Simulation summary

HSE06@PBE predicts that PbFCl (P4/nmm) (in the BaFCl lattice) has a computed smallest direct gap of 4.239 eV. Experiment gives unstrained PbFCl (P4/nmm) an optical gap of 4.59 eV (single crystal, transmission edge).
GW (G0W0@PBEsol) predicts that α-GeSe has a computed smallest direct gap of 1.184 eV. As measured, it has a smallest direct gap of 1.21 eV (orthorhombic layered, 300 K, photoreflectance).
HSE06@PBE predicts that ZnMgO$_{2}$ (Cm) ((010) biaxial strain, ε = +2%) has a computed smallest direct gap of 3.422 eV. As measured, ZnMgO2 (alloy, P63mc) has a band gap of 4.5 eV (film).
HSE03 predicts that ZrSiO$_{4}$ (C2) has a computed smallest direct gap of 6.075 eV.
PBE0 gives Cu$_{2}$Li$_{2}$NCl (Immm) ((010) biaxial strain, ε = +1%) a computed smallest direct gap of 3.426 eV.
PBE0@PBE predicts that wurtzite GaN (P63mc) (-2% uniaxial strain along [1-100]) has a computed smallest direct gap of 3.826 eV. In the lab, unstrained GaN (P63mc) shows a band gap of 3.39 eV (300 K).
HSE predicts that a sheet of BiSbTe3 has a computed smallest direct gap of 1.378 eV.
r2SCAN0 gives TiO$_{2}$ (Pnma) ((010) biaxial strain, ε = +2%) a computed smallest direct gap of 5.709 eV. When unstrained TiO2 (anatase, I41/amd) is measured, the smallest direct gap is 3.98 eV (experiment quoted from earlier work).
r2SCAN0 predicts that GaInSSe (P$\bar{6}$m2) has a computed smallest direct gap of 2.439 eV.
GGA-PBE gives TaScBa$_{2}$O$_{6}$ (P4/mmm) a computed smallest direct gap of 1.251 eV. Experiment gives TaScBa2O6 (Fm-3m) a band gap of 4.66 eV (powder, diffuse reflectance).
HSEsol predicts that GaInO$_{3}$ (Cm) (+2% [010] uniaxial strain, lateral dimensions fixed) has a computed smallest direct gap of 2.786 eV. Experiment gives unstrained GaInO3 (β-Ga2O3 type, C2/m) a band gap of 3.3 eV (approximate).
GGA-PBEsol gives Ga5AlN6 (R3) (+0.5% uniaxial strain along [0001]) a computed smallest direct gap of 2.222 eV.
GGA-PBEsol predicts that AlGa$_{3}$As$_{4}$ (I$\bar{4}$2m) (uniaxial strain ε = +1% along [100]) has a computed smallest direct gap of 0.694 eV. Experimentally, Ga0.75Al0.25As (alloy, F-43m) has a band gap of 1.81 eV (film, 300 K, direct, reflectivity).
LDA+U gives NiCO$_{3}$ (R$\bar{3}$c) a computed smallest direct gap of 3.671 eV.
HSE gives SnZrS$_{4}$ (P2/m) (pressure: 1.5 GPa) a computed smallest direct gap of 1.178 eV.
PBE0 predicts that AlInN$_{2}$ (P3m1) ((0001) biaxial strain, ε = +1.6%) has a computed smallest direct gap of 2.786 eV. In experiments on Al0.5In0.5N (alloy, wurtzite, P63mc), the optical gap is 2.56 eV (film, sputtered on sapphire, degenerate n-type 10^20-10^21 cm-3, Burstein-Moss shifted).
HSE06@PBE predicts that ordered In₀.₇₅Ga₀.₁₂₅Al₀.₁₂₅N (P3m1, No. 156) (under biaxial strain of +3% in the (0001) plane) has a computed smallest direct gap of 1.237 eV.
GGA-PBEsol gives Ge$_{5}$SiN$_{8}$ (I$\bar{4}$) (ε$_{biax}$ = +2% in the (001) plane, all other strains zero) a computed smallest direct gap of 1.821 eV.
WC predicts that K5AuO2I2 (Pbam) (at 1 GPa) has a computed smallest direct gap of 2.235 eV.
HSE predicts that a sheet of Pt3S3Te2Se (+1% biaxial strain in its plane) has a computed smallest direct gap of 1.916 eV.
HSE06@PBE predicts that ZrSiC$_{2}$ (P3m1) has a computed smallest direct gap of 1.684 eV.
vdW-DF gives SnZrS$_{3}$Se (P3m1) (+1.5% [1$\bar{1}$00] uniaxial strain, lateral dimensions fixed) a computed smallest direct gap of 1.215 eV.
DFT-LDA predicts that Ga$_{2}$CS (P3m1) ((0001) biaxial strain, ε = +3%) has a computed smallest direct gap of 1.097 eV.
HSE predicts that ZnCd$_{3}$SeTe$_{3}$ (R3m) has a computed smallest direct gap of 1.232 eV.
SCAN predicts that a two-dimensional crystal of SnGeSb$_{4}$Te$_{8}$ (in-plane strain: +1%, biaxial) has a computed smallest direct gap of 0.728 eV.
GGA-PBE predicts that AlScLa$_{2}$O$_{6}$ (P4/mmm) (pressure: 2 GPa) has a computed smallest direct gap of 2.931 eV.
DFT-LDA gives a sheet of SnPbSSe (+1.5% biaxial strain in its plane) a computed smallest direct gap of 1.317 eV.
r²SCAN predicts that Ga4TeSeS2 (Fmm2) has a computed smallest direct gap of 0.252 eV.
LDA (VWN) gives Ti$_{2}$PbSrO$_{6}$ (P4/mmm) a computed smallest direct gap of 1.918 eV.
rSCAN predicts that Mo$_{2}$SeTe$_{3}$ (P3m1) has a computed smallest direct gap of 0.847 eV.
HSE06@PBE predicts that HfLi$_{8}$O$_{6}$ (R$\bar{3}$) (ε$_{biax}$ = +2% in the (0001) plane, all other strains zero) has a computed smallest direct gap of 6.822 eV.
GGA-PBE gives TiZrPb$_{2}$O$_{6}$ (P4mm) a computed smallest direct gap of 2.863 eV.